Simulation summary

Q: What does r2SCAN+rVV10+SOC give for ScCu3P2 [P-3m1]?
A: The E_f is -0.6 eV per atom.

Q: What does optB88-vdW give for cubic VReFe₄ [#216] (remark: doubtful)?
A: The electronic density of states near the Fermi level (within about 0.2 eV) is 1.607 states/eV per atom, the spin polarization P close to the Fermi level is -1.75 % and the largest local spin magnetic moment μ_spin is 1.574 μB.

Task: estimate the DFT (r2SCAN) result for orthorhombic RuAuNi₄Si₆ [#25].
Answer: electronic density of states near the Fermi level (within about 0.4 eV) 0.279 states/eV per atom, Hill shear modulus 80.48 GPa, Hill Young's modulus EH 209.6 GPa, Poisson's ratio from the Hill-averaged bulk and shear moduli 0.302, longitudinal sound speed in the polycrystalline material 6.040 km/s and polycrystalline shear wave velocity 3.215 km/s

Task: estimate the DFT (PBEsol) result for rhombohedral Mo₇Co [#166] (remark: not the ground state).
Answer: E_f 0.1 eV per atom

Q: What does SevenNet-l3i5 (machine-learned potential) give for trigonal Hf₃TiC₂Se₂ [#164]?
A: The Hill shear modulus is 80.61 GPa, the Hill Young's modulus EH is 207.6 GPa, the C11 is 269.1 GPa, the C12 is 104.0 GPa, the C13 is 113.4 GPa and the C33 is 268.5 GPa.

Task: estimate the MACE-MPA-0 (machine-learned potential) result for trigonal YSc₂S₃ [#164] (-3% uniaxial deformation along [11-20], cell otherwise fixed).
Answer: ΔE vs. the undeformed cell 9.252 meV per atom and uniaxial stress σ (positive in tension) -5.557 GPa

Q: What does rev-vdW-DF2 give for monoclinic C₁₈H₁₀Cl₂N₂ [#14] (remark: doubtful: it includes the strain energy of another functional's geometry)?
A: The E_f is 0.0 eV per atom.

Q: What does DSH give for C7H7ClO4 [P-1] (+1.5% biaxial strain in the (010) plane)?
A: The theoretical minimum direct band gap is 5.844 eV.

Task: estimate the HISS result for orthorhombic Mn₂Ni₄PtPd [#47] ((001) biaxial strain, ε = +0.75%).
Answer: electronic density of states near the Fermi level (within about 0.2 eV) 0.213 states/eV per atom, spin polarization P close to the Fermi level -25.68 % and largest local spin magnetic moment μ_spin 4.454 μB

Task: estimate the DFT (PBEsol) result for tetragonal Mn₅Ga₂Ge [#119] ((001) biaxial strain, ε = +1%) (remark: not the ground state).
Answer: cell length a 3.751 Å, lattice parameter c 13.89 Å, mass density 8.274 g/cc, average nearest-neighbour interatomic distance 2.530 Å, distance from manganese to the closest atom in its first coordination shell 2.526 Å and longest center-to-vertex distance in the Mn coordination polyhedron 2.653 Å

Task: estimate the SevenNet-l3i5+D3(BJ) (machine-learned potential) result for InGaPSb [R3m] (+3% uniaxial strain along [11-20], other dimensions held).
Answer: ΔE vs. the undeformed cell 5.606 meV per atom and uniaxial stress σ (positive in tension) 2.173 GPa

Task: estimate the DFT (r2SCAN) result for rhombohedral NiAuSn₆ [#148].
Answer: average volume per atom 24 Å^3/atom

Q: What does DFT (r2SCAN) give for rhombohedral Ni₃InSnS₂ [#166] ((0001) biaxial strain, ε = -0.75%)?
A: The electronic density of states near the Fermi level (within about 0.2 eV) is 0.438 states/eV per atom, the ΔE vs. the undeformed cell is 0.852 meV per atom and the mean in-plane stress σ∥ (positive = tensile) is -1.196 GPa.

Task: estimate the PET-MAD-S 1.6+D3(BJ) (machine-learned potential) result for monoclinic BiSb₃As₄S₄ [#8].
Answer: lowest Γ-point phonon frequency excluding acoustic modes (imaginary reported as negative) -143.4 cm^-1

Task: estimate the DFT (r2SCAN) result for trigonal WTi₂Se₆ [#162].
Answer: average volume per atom 22 Å^3/atom

Q: What does DFT (PBEsol) give for trigonal CoNi₃PtGe [#156]?
A: The E_f is -0.1 eV per atom.

In the lab, unstrained CoGa (Pm-3m) shows a volume of 11.92 Å³/atom (diffraction).
Task: estimate the DFT (PBEsol) result for B2 CoGa [#221] ((111) biaxial strain, ε = +0.75%).
Answer: average volume per atom 12 Å^3/atom

Task: estimate the N12-SX result for tetragonal In₂AlP₂As [#139].
Answer: electronic density of states near the Fermi level (within about 0.2 eV) 0.335 states/eV per atom

Task: estimate the rev-vdW-DF2 result for triclinic Hf₃PtSe₈ [#1].
Answer: average volume per atom 24 Å^3/atom

Q: What does BEEF-vdW give for tetragonal CoGaAl [#131]?
A: The C33 is 290.6 GPa, the C44 is 59.44 GPa, the Poisson's ratio from the Hill-averaged bulk and shear moduli is 0.255, the longitudinal sound speed in the polycrystalline material is 6.054 km/s, the polycrystalline shear wave velocity is 3.473 km/s and the Debye temperature from elastic constants is 464.4 K.

Q: What does hybrid DFT (HSE06) give for monoclinic Ga₃Al₃Sb₂PAs₃ [#8] (uniaxial [100] strain of +1.5%)?
A: The average volume per atom is 24 Å^3/atom.

Task: estimate the MS0 result for trigonal Sn₂Ta₂SSe₇ [#156].
Answer: electronic density of states near the Fermi level (within about 0.4 eV) 0.319 states/eV per atom

Task: estimate the DFT (PBEsol) result for tetragonal Pb₂HfZrO₆ [#123].
Answer: E_f -2.6 eV per atom

Task: estimate the AM05 result for tetragonal CoPdCu₄Zn₆ [#139] (remark: doubtful: it includes the strain energy of another functional's geometry).
Answer: E_f -0.1 eV per atom